Computed values

| compound | space group | functional | formation energy per atom [eV atom⁻¹] | experiment |
|---|---|---|---|---|
| CaMn(SeO4)2 | No. 119 | r²SCAN+U | -1.6 | - |
| Sc5AsS5 | No. 12 | DFT-r2SCAN | -2.1 | - |
| CsZn4P3 | P4/mmm | DFT-r2SCAN | -0.4 | - |
| Cu6TaNbSe8 | No. 216 | DFT-r2SCAN | -0.6 | - |
| Sr2(CN2)Cl2 | No. 12 | DFT-r2SCAN | -1.8 | - |
| double perovskite Bi2NiMnO6 | No. 14 | r²SCAN+U | -1.5 | - |
| NaSr4B3N6 | Im-3m | DFT-r2SCAN | -1.3 | - |
| Sr2GdMoO6 | No. 14 | r²SCAN+U | -3.0 | - |
| B13C2 | R-3m | DFT-r2SCAN | -0.1 | - |
| Y2Ni2O7 | No. 227 | r²SCAN+U | -2.2 | - |
| MgBeO2 | No. 33 | DFT-r2SCAN | -2.9 | - |
| Sr4ZnRe2O12 | R-3m | DFT-r2SCAN | -2.5 | - |
| D1a WNi4 | - | DFT-r2SCAN | -0.1 | - |
| ZnCr2F12 | No. 2 | r²SCAN+U+rVV10 | -2.4 | - |
| huntite-type TbFe3(BO3)4 | - | r²SCAN+U | -2.5 | - |
| Ca4P6N12S | No. 217 | DFT-r2SCAN | -1.2 | - |
| pyrite-type FeSe2 | - | DFT-r2SCAN | -0.3 | FeSe2 (Pnnm): formation enthalpy -108.7 kJ/mol (298 K) |
| CuCo2F9 | No. 5 | r²SCAN+U | -2.0 | - |
| RbDy2CuSe4 | Cmcm | r²SCAN+rVV10 | -1.8 | - |
| Sr2MgRhO6 | No. 87 | DFT-r2SCAN | -2.2 | - |
| SmPtP | No. 187 | DFT-r2SCAN | -1.5 | - |
| LaIr2As2 | No. 129 | DFT-r2SCAN | -0.9 | - |
| Ti2ZnN | P63/mmc | DFT-r2SCAN | -1.1 | - |
| pyrite-type SiAs2 | Pa-3 | DFT-r2SCAN | 0.0 | SiAs2 (Pbam): formation enthalpy -11.1 kJ/mol (298 K, direct synthesis drop calorimetry) |